Computed values

In2AlP3 [Imm2], (100) surface, 8.1 Å film by HSE06@PBE -> VBM depth below vacuum 5.84 eV
TaWS4 [P-6m2, #187], In_Ta center, 1 in every 4 substituted by PET-OMat-S (machine-learned potential) (remark: doubtful: it includes the strain energy of another functional's geometry) -> ΔE_sub 4.00 eV
Sb2Se2Te [R-3m, #166] by r²SCAN+D3(BJ) -> harmonic average of the effective mass of holes over crystal directions 0.245 m0
NiAgAl2 [R-3m], (11-20) surface, 5.6 Å film by DFT-PBEsol -> density of states within about 0.2 eV of the Fermi energy 0.545 states/eV per atom
2H-cadmium(II) iodide, sheet, 2 layers thick by optB88-vdW -> electron affinity (EA) 4.22 eV
HfNbO4(001) surface [I4_1/a, #88], 5.2 Å slab by DFT-r2SCAN -> surface energy σ 1.12 J/m²
ordered Si0.5Ge0.3Sn0.2 [R3m, #160] by PET-OMAD-S (machine-learned potential) -> elastic stiffness coefficient c44 30.25 GPa, Voigt-Reuss-Hill Poisson ratio ν_VRH 0.276, theoretical Vickers hardness (Hv, empirical model) 5.300 GPa
CoNi3Si8 [Cmmm, #65], Vac_Si^× center (next to 2 Co, 2 Ni and 6 Si), simulation box of 24 atoms by DFT-r2SCAN -> density of states within about 0.4 eV of the Fermi energy 0.241 states/eV per atom
Hf2CSn MAX phase [P6_3/mmc, #194], Hf_Sn^× center, simulation box of 32 atoms by DFT-r2SCAN -> mean radial displacement of the defect's first coordination shell (positive outward) 0.012 angstrom, maximum host-atom displacement 0.057 angstrom
aluminum oxide (Al2O3), (100) film, roughly 12 angstroms thick by HSE06@PBE -> calculated bandgap 6.21 eV
Cd3SSeTe(010) surface [Imm2, #44], 4.4 Å slab by DFT-PBE -> average nearest-neighbor distance 2.586 angstrom, film thickness (nucleus to nucleus) 4.252 angstrom, shortest nearest-neighbor distance 2.473 angstrom
InGaNAs [P3m1, #156], Vac_Ga^× center, simulation box of 36 atoms by DFT-PBEsol -> maximum host-atom displacement 0.452 angstrom
La3Al3N2O6 [Cm], neutral La-on-Al antisite (3-fold site), 28-atom cell, from the pure elements by MACE-MPA-0 (machine-learned potential) -> defect formation energy -0.47 eV
AlGaO3(11-20) surface [R3c, #161], 7.3 Å slab by WC -> VBM depth below vacuum 7.10 eV
ordered Cd0.5Zn0.5S [P3m1, #156], Zn_i^× center, 36-atom cell, μi = μi(pure element) by DFT-PBEsol (remark: doubtful) -> defect formation energy 2.24 eV
NaYF4 [R-3m], (11-20) surface, 3.8 Å film by PET-MAD-S 1.6+D3(BJ) (machine-learned potential) -> surface energy σ 0.61 J/m²
Zn6SSe5 [P1], neutral Zn vacancy (site 4 of 6), 24-atom cell by DFT-PBEsol -> mean radial displacement of the defect's first coordination shell (positive outward) -0.134 angstrom, maximum host-atom displacement 0.140 angstrom
rocksalt tin monoselenide(110) surface [Fm-3m, #225], 19.2 Å slab by DFT-PBEsol -> work function φ 4.20 eV; vs observed: SnSe (Pnma): work function = 3.9 eV
magnesium germanium nitride (MgGeN2) [P3m1, #156], Ge_i^× center, 36-atom supercell, +1.6% in-plane biaxial strain, (0001)-oriented in the ordered crystal's frame, pure-element reservoirs by DFT-PBEsol -> defect formation energy 4.51 eV
ordered In0.2Al0.8P0.6As0.4 [Imm2, #44] by DFT-PBEsol (remark: doubtful) -> average ε∞ 9.418, long-wavelength refractive index n∞ averaged over polarisation directions 3.069
Ga2Al4SbPAs4 [C222] by DFT (LDA) (remark: doubtful: it includes the strain energy of another functional's geometry) -> enthalpy of mixing ΔH_mix from the I-4m2 end members GaAl2PAs2 and GaAl2SbAs2 2.780 meV per atom
ordered WS0.5Se1.5 [C2/m, #12], sheet, 2 layers thick by PET-OMat-S+D3(BJ) (machine-learned potential) -> cleaving energy 0.56 J/m²
Li3AuH4O4 [Cm, #8], sheet, 2 layers thick by DFT (LDA) (remark: doubtful) -> VBM depth below vacuum 4.22 eV
Sn4GeCSi10 [Pm, #6] by DFT-PBE -> E_f 0.22 eV/atom
wurtzite LiBr [P63mc], (10-10) surface, 10.7 Å film by DFT-PBEsol -> electron affinity (EA) 2.22 eV
AlGaAs2 [P3m1], (11-20) surface, 12.0 Å film by HSE06@PBE -> electron affinity (EA) 3.80 eV
magnesia (MgO), (001) surface plane, 8.4 Å slab by DFT-r2SCAN -> VBM depth below vacuum 5.45 eV; vs observed: MgO (Fm-3m): ionisation energy = 6.7 eV (MIES)
WS2 [P63/mmc], sheet, 1 layer by PBE+D3(BJ) -> electron affinity (EA) 3.73 eV; vs observed: WS2 (R3m): electron affinity = 3.62 eV (film, 1 layer, inverse photoemission with UPS)
TlInPb2I6 [Amm2, #38] by DFT-r2SCAN -> average ε∞ 6.128, long-wavelength refractive index n∞ averaged over polarisation directions 2.476
ZrSSe [P-6m2], neutral Zr vacancy (next to 6 S), 24-atom cell, from the pure elements by optB88-vdW (remark: doubtful: it includes the strain energy of another functional's geometry) -> defect formation energy 7.09 eV
Ge2SbGaTe5 [P3m1], neutral Te-on-Ga antisite, 36-atom cell, from the pure elements by rev-vdW-DF2 -> defect formation energy 0.58 eV
AlB2-type titanium diboride [P6/mmm, #191], Sc_Ti center, 1 in every 8 substituted by DFT-PBEsol -> ΔE_sub 0.72 eV